Q: What does r2SCAN+rVV10 give for KAgPuS$_3$ (Cmcm, no. 63)?
A: The net magnetic moment μ is 0.00 Bohr magnetons per atom.

Q: What does r2SCAN give for LaPd$_3$Si$_2$ (C2/m, no. 12)?
A: The calculated VBM–CBM gap is 0.00 eV.

Q: What does r2SCAN+rVV10 give for CsRbSiTe$_3$ (C2/m, no. 12)?
A: The modulus of rigidity (G) is 5.4 GPa, the Young's modulus of elasticity is 14.3 GPa, the lateral contraction ratio ν is 0.31, the ρ is 4.16 g/cm3, the bulk modulus −V(∂P/∂V) is 12.3 GPa and the universal elastic anisotropy (A$_U$) is 5.4.

Q: What does HSE06 give for Mg$_2$ScSe$_3$ (C2/m, no. 12)?
A: The largest magnitude of the magnetisation integrated over one Sc-centred atomic sphere is 0.54 μ_B.

Q: What does HSE06 give for Cu2MoO4 (Fd-3m)?
A: The calculated direct band gap is 1.99 eV and the bandgap calculated with spin–orbit coupling (SOC) is 1.96 eV.

Task: estimate the r2SCAN+rVV10 result for tin ditelluride (SnTe$_2$) (P$\bar{3}$m1, no. 164).
Answer: average Bader volume of Sn 20.9 Å³ and average Bader volume of Te 37.9 Å³

Task: estimate the r2SCAN result for Ba$_2$CaTc$_2$N$_6$ (C2/m, no. 12).
Answer: formation enthalpy -0.76 eV/atom

Q: What does r2SCAN give for Mn4GeSe8 (R-3m)?
A: The modulus of rigidity (G) is 27.2 GPa, the Young's modulus of elasticity is 66.1 GPa, the lateral contraction ratio ν is 0.21, the ρ is 5.26 g/cm3, the bulk modulus −V(∂P/∂V) is 36.8 GPa and the universal elastic anisotropy (A$_U$) is 0.45.

Task: estimate the r2SCAN+rVV10 result for C$_{16}$H$_{18}$Cl$_2$N$_2$OZn (P$\bar{1}$, no. 2).
Answer: energy above hull (E$_{hull}$) 174 meV/atom, atomization energy per atom 4.75 eV/atom and ρ 1.58 g/cm3

Q: What does r2SCAN give for HfPtAl$_2$ (Cmcm, no. 63)?
A: The ε$_2$^inter(0.5 eV) is 23, the ε$_2$^inter(0.75 eV) is 24, the ε$_2$^inter(1 eV) is 22, the ε$_2$^inter(1.25 eV) is 26, the ε$_2$^inter(1.5 eV) is 32 and the ε$_2$^inter(2 eV) is 23.

Q: What does r2SCAN give for Sc$_2$Co$_2$Ge (Immm, no. 71)?
A: The bulk modulus K is 118 GPa.

Q: What does r2SCAN+rVV10 give for C26H22Bi2Br6S4 (P-1)?
A: The energy above hull (E$_{hull}$) is 176 meV/atom, the atomization energy per atom is 4.69 eV/atom, the ρ is 2.78 g/cm3 and the formation energy with SOC is -0.039 eV/atom.

Task: estimate the r2SCAN+rVV10 result for Sr$_{10}$Bi$_3$Sb$_3$ (P$\bar{6}$2m, no. 189).
Answer: 4d-projected local density of states at the Fermi level per eV per strontium atom 0.054, 6s-projected local density of states at the Fermi level per eV per bismuth atom 0.002, 6p-projected local density of states at the Fermi level per eV per bismuth atom 0.012, 5s-projected local density of states at the Fermi level per eV per antimony atom 0.002 and 5p-projected local density of states at the Fermi level per eV per antimony atom 0.011

Q: What does r2SCAN+rVV10 give for Rb$_2$Ag$_2$PaSe$_4$ (C2/m, no. 12)?
A: The Pa-site μ$_{spin}$ magnitude (incl. SOC) is 0.91 μ_B.

As measured, BeO (P63mc) has a volume of 6.90 Å³/atom (diffraction).
Task: estimate the r2SCAN result for BeO (I4/m).
Answer: V/N 8.0 Å³ per atom

Task: estimate the r2SCAN result for LuAlO3 (Pnma).
Answer: Al NQCC (absolute value) 1.67 MHz and highest Al NQR frequency 0.481 MHz